Calculated properties

Formula; Symmetry; Case; Method; Remark; Top optical phonon [cm⁻¹]; expt.
LaCu2In3; P6/mmm, No. 191; -; DFT (r2SCAN); without LO-TO splitting; 212; -
CaBiAsO6; P312; -; r2SCAN+D3(BJ); without LO-TO splitting; 670; -
antiperovskite La3InO; Pm-3m, No. 221; -; DFT (LDA); without LO-TO splitting; 373; -
ditantalum pentoxide (Ta2O5); Cmmm, No. 65; -; optPBE-vdW; without LO-TO splitting; 835; -
Hg2Al; P2_1/m, No. 11; with the lattice vectors of Ag2Al; DFT-PBEsol; without LO-TO splitting; 358; -
Sr2Lu2Cu2Se3S3; Cm, No. 8; -; DFT (r2SCAN); without LO-TO splitting; 287; -
B20 cobalt monosilicide; P2_13, No. 198; ε_[111] = +1.5%, uniaxial; DFT (r2SCAN); without LO-TO splitting; 440; unstrained CoSi (B20 cubic, P213): highest zone-centre phonon 423.4 cm⁻¹ (single crystal, 40 K, inelastic neutron scattering)
Ta3AlC; Cmcm, No. 63; -; PET-OMAD-S (machine-learned potential); without LO-TO splitting; 696; -